Calculations on Lu2VCrO6 (P4/mmm, tetragonal) with DFT-PBE yield a mean density of states in a window of roughly ±0.2 eV centred on EF of 0.319 states/eV per atom and a largest single-site spin moment (m_max) of 2.540 Bohr magnetons.
With PBEsol+D3(BJ), we obtain for Al7PAs5Sb (R3m) (remark: doubtful: it includes the strain energy of another functional's geometry) an enthalpy of formation of -0.31 eV per atom.
With SevenNet-0+D3(BJ) (machine-learned potential), we obtain for Cs4BiTaF12 (P-3m1, trigonal) (-3% uniaxial strain along [1-100], other dimensions held) a strain energy of 1.613 meV/atom and a uniaxial normal stress (compression negative) of -0.813 GPa.
With DFT-PBE, we obtain for Ga3PAs2 (P3m1, trigonal) an average volume per atom of 22.7 Å³/atom.
In the lab, PdMn (P4/mmm) shows an ordered moment of 4.4 μB (for Mn, neutron diffraction). With DFT-PBE, we obtain for B2 PdMn (remark: not the ground state) a mean density of states in a window of roughly ±0.2 eV centred on EF of 0.542 states/eV per atom, a Fermi-surface average of vF of 6.149 10⁵ m/s, a spin polarization near EF of -40.03 %, a largest single-site spin moment (m_max) of 3.972 Bohr magnetons, a Drude plasma energy ħω_p averaged over directions of 6.515 eV and a bulk resistivity × MFP, directional mean of 8.470 10⁻¹⁶ Ω m².
With DFT-PBEsol, we obtain for TiRuAl2 (Fm-3m, cubic) (at 4.5 GPa) an average volume per atom of 14.0 Å³/atom.
Calculations on ThSbS (P4/nmm, tetragonal) (on the lattice of ThSbSe) with SevenNet-0 (machine-learned potential) (remark: without LO-TO splitting) yield a maximum zone-center phonon frequency (no LO-TO splitting) of 253 cm^-1.
With DFT-PBE, we obtain for TiPtSi2 (Pmn21) a mean density of states in a window of roughly ±0.2 eV centred on EF of 0.427 states/eV per atom.
With DFT-r2SCAN, we obtain for ordered AlP0.75As0.25 (Cm, monoclinic) (-1.2% uniaxial strain along [010]) an electron effective mass of 0.32 m₀.
Calculations on CaMgMn2Bi4 (Pmm2, orthorhombic) with PET-OMat-S (machine-learned potential) (remark: without LO-TO splitting) yield a maximum zone-center phonon frequency (no LO-TO splitting) of 170 cm^-1.
With DFT-r2SCAN, we obtain for ordered In0.2Ga0.4Al0.4N (R3m, rhombohedral) (-0.8% biaxial strain in the (11-20) plane) a strain perpendicular to the (11-20) plane of 0.485 %.
Measurements on Mg0.25Zn0.75O (alloy, wurtzite, P63mc) find a band gap of 3.8 eV (film, 300 K, optical absorption). With PBE0@PBE, we obtain for ordered Mg0.25Zn0.75O (P3m1, trigonal) a calculated Eg of 3.73 eV.
With DFT (LDA), we obtain for cadmium chloride (R-3m, rhombohedral) (-1.5% biaxial strain in the (0001) plane) (remark: without LO-TO splitting) a maximum zone-center phonon frequency (no LO-TO splitting) of 237 cm^-1.
With DFT-r2SCAN, we obtain for MnCo3Ni (R3m) a magnetic moment of 1.97 Bohr magnetons per atom.
Calculations on KYHf2O6 (Amm2, orthorhombic) with revPBE yield a calculated direct gap Eg,dir of 4.548 eV.
With DFT-PBE, we obtain for Al2O2Se (I4/mmm, tetragonal) an average volume per atom of 12.6 Å³/atom.
With DFT-r2SCAN, we obtain for Rb6Ir3CoO12 (R-3, rhombohedral) a magnetic moment of 0.00 Bohr magnetons per atom.
With revPBE, we obtain for Nb2TaMoP4 (P-6m2, hexagonal) a mean density of states in a window of roughly ±0.4 eV centred on EF of 0.343 states/eV per atom.
Calculations on Zn3GaN (Pm-3m, cubic) with DFT-PBEsol (remark: without LO-TO splitting) yield a maximum zone-center phonon frequency (no LO-TO splitting) of 398 cm^-1.
With HSE03, we obtain for ordered Na0.5Li0.5BO2 (C2, monoclinic) a calculated Eg of 8.27 eV.
When unstrained BaTiO3 (P4mm) is measured, the smallest direct gap is 3.05 eV (298 K, optical absorption). Calculations on BaTiO3 (Amm2) (-4.5% biaxial strain in the (010) plane) with DFT-PBEsol yield a calculated direct gap Eg,dir of 2.642 eV.
Calculations on divanadium hydride (C222, orthorhombic) (-2.4% biaxial strain in the (100) plane) with DFT (LDA) yield a mean density of states in a window of roughly ±0.2 eV centred on EF of 0.658 states/eV per atom and a Fermi-surface average of vF of 3.285 10⁵ m/s.
With DFT (LDA), we obtain for a sheet of ZnGeBr6 (on the lattice of CdGeBr6) an electron affinity (EA) of 5.63 eV.
Calculations on CaCdF4 (P4/mmm, tetragonal) (-1.6% biaxial strain in the (100) plane) with PET-OMAD-S+D3(BJ) (machine-learned potential) (remark: without LO-TO splitting) yield a maximum zone-center phonon frequency (no LO-TO splitting) of 408 cm^-1.
With r2SCAN+rVV10, we obtain for boron arsenide (P6_3/mmc, hexagonal) (+1% biaxial strain in the (0001) plane) a strain energy of 5.061 meV/atom and an average in-plane stress (tensile positive) of 4.350 GPa.
In the lab, LuTaO4 (P2/c) shows a volume of 11.92 Å³/atom (diffraction). With DFT-r2SCAN, we obtain for lutetium tantalate (Imm2, orthorhombic) an average volume per atom of 12.9 Å³/atom.
With DFT-PBE, we obtain for TaNb2CN2 (Imm2, orthorhombic) (+2% biaxial strain in the (010) plane) an average volume per atom of 11.4 Å³/atom.
With rev-vdW-DF2, we obtain for Sn2SbVO6 (Amm2) an enthalpy of formation of -1.71 eV per atom.
With SevenNet-0+D3(BJ) (machine-learned potential), we obtain for KLiTa2O6 (Pmm2) (remark: without LO-TO splitting) a maximum zone-center phonon frequency (no LO-TO splitting) of 832 cm^-1.
In the lab, SbTaO4 (phase not stated) shows a band gap of 3.7 eV (powder). Calculations on SbTaO4 (Cmmm) with GW (G0W0 from PBE) yield a calculated Eg of 1.53 eV.
With PET-OMAD-S (machine-learned potential), we obtain for Pt6GeSi2 (P-6, hexagonal) an average volume per atom of 14.6 Å³/atom.
With DFT-PBEsol, we obtain for YAl3Ga2N6 (P3m1, trigonal) a calculated direct gap Eg,dir of 1.097 eV.